| Formula | Space group | System | Method | Remark | Result | measured |
|---|---|---|---|---|---|---|
| 1T-SnSe₂ | P3̄m1, No. 164 | uniaxially strained by +1% along [11̄00] | PBE+D3(BJ) | without LO-TO splitting | highest-frequency Γ mode without LO–TO splitting 238 cm^-1 | - |
| hexagonal CdS | - | - | GGA-PBEsol | - | mean atomic volume 24.6 Å³ per atom | volume = 25.12 Å³/atom (diffraction) |
| Zr2TiMoN4 | I-4m2 | -1% biaxial strain in the (001) plane | LDA | - | mean density of states in a window of roughly ±0.2 eV centred on EF 0.551 states/eV per atom | - |
| La₂Zr₂O₇ pyrochlore | - | - | LAK | - | calculated lowest direct band-gap energy E_dir 4.625 eV | - |